Compound	Space group	Case	Theory	Remark	Result	observed
SrMnO3	I4/mcm	-	PET-OMat-S (machine-learned potential)	-	volume per atom 11.7 Å³/atom	SrMnO3 (P63/mmc): volume = 11.64 Å³/atom (diffraction)
In3AlAs4	Cc	-	DFT-LDA	-	energy per atom referenced to the Cm-ordered phase with 42% unlike pairs 0.097 meV atom⁻¹	-
hafnium zirconium selenide (HfZrSe4)	P21/m	uniaxial strain ε = -3% along [100]	DFT (PBE)	-	calculated band gap E_g 0.62 eV	-
GaInAsSb	Pmm2	uniaxial strain ε = -0.75% along [010]	BLYP	-	volume per atom 31.9 Å³/atom	-
GeSi5	P3m1	under 4 GPa pressure	DFT (PBE)	-	lowest optical-branch frequency at the BZ center (negative for an imaginary mode) 61.14 cm-1	-
rubidium tantalum oxide (RbTaO3)	Amm2	-	DFT-LDA	doubtful: the cell is unstable against strain in DFT	isotropic shear modulus μ (Hill approximation) 112.6 GPa; Young's modulus (Voigt–Reuss–Hill average) 282.5 GPa; Poisson's ratio (Hill) 0.255; polycrystalline longitudinal elastic wave velocity v_l 6.454 km/s; transverse acoustic velocity v_T in polycrystalline form 3.702 km/s; θ_D^el 524.6 K	-
bct Sn	I4/mmm	under biaxial strain of +2.4% in the (110) plane, other dimensions fixed	r2SCAN meta-GGA	doubtful	E(ε) − E(0) 9.997 meV atom⁻¹	-
wurtzite GaN	P63mc	uniaxial strain ε = -1% along [0001]	PET-OMAD-S (machine-learned potential)	-	volume per atom 11.3 Å³/atom	unstrained GaN (P63mc): volume = 11.52 Å³/atom (diffraction)
yttrium scandium aluminum oxide (Y2ScAlO6)	P-6m2	-	MS2	-	ΔE_f -3.49 eV atom⁻¹	-
tin lead oxide (Sn9Pb3O16)	C222	-	DFT (PBEsol)	-	volume per atom 17.4 Å³/atom	-
Ta2AsP	Imm2	-	r2SCAN meta-GGA	-	first-shell P bond distance (max.) 2.558 Å	-
NbNiSi2	I-4m2	-	PET-OMat-S (machine-learned potential)	without LO-TO splitting	highest optical phonon frequency at Γ 410 cm-1	-
cadmium mercury zinc sulfide (Cd2HgZnS4)	P3m1	(0001) biaxial strain, ε = +0.8%	PBE+D3(BJ)	-	m_e* 0.09 m_0	-
PbSi3C4	Amm2	Pm-ordered	GFN1-xTB (tight binding)	-	volume per atom 12.5 Å³/atom	-
Hg2SeTe	R3m	uniaxial ε_[0001] = +2%, ε_⊥ = 0	PBE+D3	-	E(ε) − E(0) 3.094 meV atom⁻¹; uniaxial stress σ (positive in tension) 1.438 GPa	-
cadmium telluride (CdTe)	P6422	uniaxial strain ε = -1% along [0001]	DFT (PBE)	-	volume per atom 32.8 Å³/atom	unstrained CdTe (F-43m): volume = 34.01 Å³/atom (diffraction)
α-BeSO4	-	uniaxial strain ε = -3% along [110]	r2SCAN meta-GGA	-	E(ε) − E(0) 2.514 meV atom⁻¹; uniaxial stress σ (positive in tension) -1.740 GPa	-
barium silver titanium selenide (BaAg2TiSe4)	I222	(010) biaxial strain, ε = -2%	DFT (PBEsol)	-	E(ε) − E(0) 3.410 meV atom⁻¹; direction-averaged in-plane stress σ_ip (positive for tension) -1.024 GPa	-
HfTiO4	Pnc2	+2.4% biaxial strain in the (001) plane	DFT (PBE)	-	first-shell O bond distance (max.) 2.246 Å; strain along the (001) plane normal -2.375 %	-
Al2CS	P3m1	-	DFT (PBEsol)	-	ε(0) 11.6	-
CSi7	R3	(0001) biaxial strain, ε = +0.8%	DFT (PBEsol)	-	unit cell dimension a 8.821 Å; c-axis length 5.605 Å; D_calc 2.751 g/cm³; ⟨d_NN⟩ 2.087 Å; shortest C–X distance (X in the first shell) 1.906 Å; first-shell C bond distance (max.) 1.991 Å	-
RuFe2Pd intermetallic	P4/mmm	-	DFT (PBE)	not the ground state	magnetic moment 1.85 Bohr magnetons per atom	-
AlGa2AsSb2	P3m1	(0001) biaxial strain, ε = +1.5%	r2SCAN meta-GGA	-	volume per atom 27.6 Å³/atom	-
SnSi3CGe3	Cm	-2.25% biaxial strain in the (001) plane	HSE06@PBE	-	calculated direct gap E_g,dir 0.643 eV	-
cobalt platinum nickel silicide (Co2PtNiSi4)	Pm	-	DFT (PBEsol)	-	lowest optical-branch frequency at the BZ center (negative for an imaginary mode) 119.0 cm-1	-
GeBiSbS4	I-4m2	-	PET-OMAD-S (machine-learned potential)	-	lowest optical-branch frequency at the BZ center (negative for an imaginary mode) -134.3 cm-1	-
Pb4S3Se	R-3m	uniaxial strain ε = -1.6% along [0001]	DFT-LDA	without LO-TO splitting	highest optical phonon frequency at Γ 235 cm-1	-
Al2B3N3P2	Cm	at 5 GPa	r2SCAN meta-GGA	-	hole conductivity effective mass (directional harmonic mean) 0.433 m_0	-
HfSr2SiO6	P4/mmm	under 5 GPa pressure	r2SCAN meta-GGA	doubtful	m_e* 0.49 m_0	-
Ta4Co7Cu intermetallic	C2/m	(100) biaxial strain, ε = +0.5%	AM05	-	volume per atom 12.4 Å³/atom	-
TaAl2PO8	P2	-	r2SCAN meta-GGA	-	⟨d⟩ from the P site to its 6 NNs 1.746 Å	-
niobium titanium carbide (Nb2TiC3)	Immm	-	DFT (PBE)	-	unit cell dimension a 3.137 Å; lattice parameter b 4.432 Å; c-axis length 9.405 Å; D_calc 6.851 g/cm³; ⟨d_NN⟩ 2.201 Å	-